K<sub>2</sub>ReF<sub>4</sub>Cl<sub>2</sub> (P4/mmm) by DFT-PBE -> near-E<sub>F</sub> spin polarization -4.99 %, maximum atom-resolved spin moment 2.981 μB
ThIrGa (P-62m) by DFT (LDA) (remark: doubtful: it includes the strain energy of another functional's geometry) -> E<sub>f</sub> -0.9 eV/atom
CrVO<sub>3</sub> (R3c), strained +4.5% in shear between [1-100] and [11-20] by DFT-r2SCAN -> magnetic moment per atom 0.2 μB/atom
CrAsP<sub>3</sub> (C2/c) by DFT-PBE -> E<sub>f</sub> -0.2 eV/atom
Al2NP (P3m1) by DFT-PBE -> average volume per atom 15 A^3/atom
CuIn<sub>2</sub>GeO<sub>6</sub> (P-6m2), P = 16 GPa by DFT-PBE -> unit-cell parameter c 11.35 angstrom, D<sub>calc</sub> 6.868 g/cc, average distance from each atom to its closest neighbor 1.929 angstrom
HfMoCN (P-6), P = 4 GPa by DFT-r2SCAN -> relative change in volume ΔV/V<sub>0</sub> -1.458 %
SnCSi2O8 (P3m1) by PBE0@PBE -> computed band gap 5.5 eV
ScPbPBr2 (P-6m2), at 3 GPa by HSEsol -> computed band gap 1.2 eV
cubic lead zirconium oxide (Pm-3m) by PW91 (remark: doubtful) -> reciprocal of the direction-averaged inverse hole effective mass 1.602 mₑ
GaSb (P63/mmc) by DFT-PBE -> average volume per atom 25 A^3/atom
Mn<sub>2</sub>OS (P-4m2) by DFT-PBEsol (remark: doubtful) -> reciprocal of the direction-averaged inverse hole effective mass 0.578 mₑ
NbWS<sub>3</sub>Se (C2/m), (100) in-plane biaxial strain of +1.5% by PBE+D3(BJ) -> computed band gap 0.0 eV
TaRe (Cmmm), -0.5% uniaxial strain parallel to [010] by DFT (LDA) -> average volume per atom 16 A^3/atom
alpha-beryllium sulphate by HSE06@PBE -> computed band gap 9.1 eV
TaMoS<sub>2</sub>Te<sub>2</sub> (P-6m2) by r²SCAN+rVV10 -> density of electronic states g(E) within roughly 0.2 eV on either side of the Fermi level 0.575 states/eV per atom
gallium(II) sulfide, sheet by HSE06@PBE -> computed E<sub>g</sub>^dir 3.867 eV
bixbyite In2O3 (Ia-3) by DFT (LDA) (remark: doubtful: it includes the strain energy of another functional's geometry) -> E<sub>f</sub> -1.9 eV/atom [lab value: formation enthalpy = -221.3 kcal/mol (298 K)]
cubic strontium stannate by MACE-MPA-0 (machine-learned potential) -> Voigt–Reuss–Hill shear modulus 85.52 GPa, polycrystalline Young's modulus (Hill) 213.1 GPa, C<sub>11</sub> 273.7 GPa, C<sub>12</sub> 72.69 GPa, C<sub>44</sub> 76.78 GPa, Poisson's ratio (Hill) 0.246
AlB<sub>3</sub>N<sub>4</sub> (Imm2), P = 6 GPa by GFN1-xTB (tight binding) (remark: doubtful) -> electron effective mass 2.50 mₑ
Ca3VN3 (Cmcm) by WC -> E<sub>f</sub> -1.4 eV/atom
α-Al2O3 (R-3c) by DFT-PBEsol -> lowest optical phonon frequency at Γ (imaginary shown as negative) 300.3 cm⁻¹, average high-frequency dielectric constant 3.266 [lab value: electronic permittivity = 3.071 (sapphire, single crystal, extrapolated from visible refractive index, refractive index dispersion)]
ZrSnS<sub>2</sub>Se<sub>2</sub>, sheet by DFT (LDA) (remark: doubtful) -> E<sub>vac</sub> − E<sub>F</sub> 6.2 eV
AlAs (P63mc), on the lattice of AlP by DFT-PBEsol (remark: without LO-TO splitting) -> highest-frequency Γ mode without LO–TO splitting 409 cm⁻¹ [lab value: unstrained AlAs (zinc blende, F-43m): highest zone-centre phonon = 363 cm⁻¹ (Raman)]